Formula	Space group	Case	Method	Remark	Result	measured
In<sub>3</sub>AlO<sub>6</sub>	P-6m2	-	GGA-PBEsol	-	elastic modulus C<sub>33</sub> 256.5 GPa; elastic modulus C<sub>44</sub> 72.75 GPa; polycrystalline Poisson's ratio ν (Hill average) 0.341; longitudinal sound velocity v<sub>l</sub> (polycrystalline) 6.357 km/s; polycrystalline transverse sound velocity 3.125 km/s; Debye temperature Θ<sub>D</sub> from the average sound velocity 454.3 K	-
LiCuSe	F-43m	-	SG4	-	electron band mass 0.08 mₑ	-
IrTeI	P3m1	-	PET-MAD-S 1.6+D3(BJ) (machine-learned potential)	-	B<sub>0</sub> 33 GPa	-
ScAl<sub>3</sub>N<sub>4</sub>	Amm2	-2.4% uniaxial strain along [010], other dimensions held	LDA	-	calculated E<sub>gap</sub> 2.7 eV	-
AgInC<sub>4</sub>N<sub>4</sub>	P-43m	at 3 GPa	GGA-PBEsol	without LO-TO splitting	highest Γ-point phonon frequency 2299 cm-1	-
rock-salt ZnS	Fm-3m	-	optB88-vdW	without LO-TO splitting	highest Γ-point phonon frequency 54 cm-1	ZnS (F-43m): highest zone-centre phonon 277.5 cm⁻¹ (16 K, Raman scattering)
Ga<sub>4</sub>N<sub>3</sub>P	Cm	-	PBEsol+D3(BJ)	doubtful: it includes the strain energy of another functional's geometry	heat of formation -0.5 eV/atom	-
SnCl<sub>3</sub>Br	Pmn2<sub>1</sub>	at 4.5 GPa	PET-OMat-S+D3(BJ) (machine-learned potential)	-	min. optical phonon freq. at Γ (imag. as negative) 37.10 cm-1	-
In4P3Sb	Pmm2	on the lattice of In4As3Sb	HSE	-	calculated minimum direct band gap 0.188 eV	-
Ta<sub>3</sub>Nb	Fm-3m	-	SCAN+rVV10	-	density of states N(E) averaged over approximately E<sub>F</sub> ± 0.2 eV 1.332 states/eV per atom; average band velocity magnitude at E<sub>F</sub> 5.847 10⁵ m/s	-
Cd<sub>3</sub>ZnS<sub>3</sub>Te	P3m1	+1.5% biaxial strain in the (0001) plane	GGA-PBEsol	-	min. optical phonon freq. at Γ (imag. as negative) 24.34 cm-1	-
tin disulfide	Fd-3m	-	HSE	-	average volume per atom 24 Å³ per atom	-
ScInSnAl	Pmmm	-	GGA-PBEsol	-	Debye temperature Θ<sub>D</sub> from the average sound velocity 251.0 K	-
CsErS<sub>2</sub>	R-3m	+1.2% biaxial strain in the (0001) plane	PET-OMat-S (machine-learned potential)	without LO-TO splitting	highest Γ-point phonon frequency 260 cm-1	-
Ta5W	P4/mmm	-	HSE	-	heat of formation 0.0 eV/atom	-
In<sub>2</sub>Bi	P6<sub>3</sub>/mmc	-	r²SCAN+SOC	-	density of states N(E) averaged over approximately E<sub>F</sub> ± 0.2 eV 0.400 states/eV per atom	-